MgCu2SiSe4 [Pmn21], +4.5% shear strain between [010] and [100] | r2SCAN (remark: without LO-TO splitting) | highest phonon wavenumber at q = 0 (without LO–TO splitting) 414 cm-1
chalcopyrite Ga$_{2}$AsP [I$\bar{4}$2d] | r2SCAN | mean atomic volume 21.4 Å^3/atom
rhombohedral ZnHgCa$_{2}$S$_{4}$ [R3m] | PET-MAD-S 1.6+D3(BJ) (machine-learned potential) | elastic modulus C$_{44}$ 0.63 GPa | Poisson's ratio (Voigt–Reuss–Hill average) 0.446
tetragonal AlRh [P4/mmm] | LDA | formation energy per atom -1.12 eV atom⁻¹ [observed: AlRh (Pm-3m): formation enthalpy = -212.7 kJ/mol (powder, direct synthesis calorimetry)]